DFT results

According to r2SCAN meta-GGA, Ti2SnO6 [P-31m] has a heat of formation of -2.81 eV atom⁻¹.

According to r2SCAN meta-GGA, monoclinic CaY<sub>2</sub>Te<sub>4</sub> [No. 12] has a heat of formation of -1.76 eV atom⁻¹.

According to rev-vdW-DF2, AgPS [Pnma] has a net magnetization of 0.00 μ_B/atom.

According to HSE06 hybrid DFT, monoclinic Na<sub>2</sub>Pb<sub>3</sub>S<sub>4</sub> [No. 12] has a calculated minimum direct energy gap of 2.12 eV.

At the r2SCAN+D4 level, monoclinic BiS<sub>2</sub> [No. 12] shows a heat of formation of -0.36 eV atom⁻¹.

At the r2SCAN meta-GGA level, tetragonal Sc<sub>3</sub>SiC [No. 127] shows a mass per unit volume of 3.37 g cm⁻³, an E<sub>hull</sub> (compound itself excluded from the hull) of -44 meV atom⁻¹, an E<sub>coh</sub> per atom of 5.65 eV atom⁻¹ and a N(E<sub>F</sub>) of 0.50 per eV per atom.

According to r2SCAN meta-GGA, orthorhombic MoCoB [No. 62] has an atomic volume of 10.1 A^3/atom. Experiment gives it a volume of 10.26 Å³/atom (diffraction).

According to r2SCAN+rVV10, tetragonal ZnMnAl<sub>4</sub>Se<sub>8</sub> [No. 81] has a net magnetization of 0.00 μ_B/atom.

At the HSE06 hybrid DFT level, ZrNbO4F [Pmma] shows a heat of formation of -3.15 eV atom⁻¹.

According to r2SCAN meta-GGA, tetragonal Al<sub>2</sub>SiTe [No. 122] has an aa component of the lattice thermal conductivity tensor at room temperature (BTE with r2SCAN force constants) of 16.08 W/(m K), a BTE-calculated b-direction phonon thermal conductivity κ<sub>ph</sub> at room temperature in r2SCAN of 16.08 W/(m K), a c-axis lattice thermal conductivity at room temperature from the Boltzmann transport equation with r2SCAN of 14.72 W/(m K), a r2SCAN BTE mean free path Λ<sub>50</sub> at 50% thermal conductivity accumulation at room temperature of 182.1 nm, an isotopically pure average lattice thermal conductivity at room temperature (r2SCAN, BTE) of 16.43 W/(m K) and a four-phonon scattering fraction for heat-carrying modes at room temperature from the Boltzmann transport equation with r2SCAN of 7.7 %.

According to r2SCAN meta-GGA, rhombohedral CdMn<sub>2</sub>SnO<sub>6</sub> [No. 146] has a frequency of the softest optical mode at the Brillouin-zone center of 120 1/cm.

At the r2SCAN meta-GGA level, monoclinic LiCa<sub>3</sub>Ni [No. 11] shows a λ⟨ω²⟩ (r2SCAN, with any SOC correction) of 62 meV² and an electron-phonon-coupling-weighted log-average phonon energy of 13.7 meV.

At the r2SCAN+rVV10 level, cubic Ga<sub>8</sub>SbAs<sub>7</sub> [No. 216] shows a heat of formation of -0.39 eV atom⁻¹.

At the r2SCAN+rVV10 level, tetragonal In<sub>4</sub>Te [No. 87] shows an atomic volume of 27.5 A^3/atom.

According to HSE06, with r2SCAN's spin-orbit correction, tetragonal MgZn<sub>3</sub>Te<sub>4</sub> [No. 121] has a calculated photodiode band gap of 2.19 eV.

At the r2SCAN meta-GGA level, tetragonal TaPt [No. 123] shows a net magnetization of 0.00 μ_B/atom.